First-principles data

At the SevenNet-0 (machine-learned potential) level, Ag3PO4 in I-42m shows an atomic volume of 15.0 Å3/atom. As measured, Ag3PO4 (P-43n) has a volume of 13.68 Å³/atom (diffraction).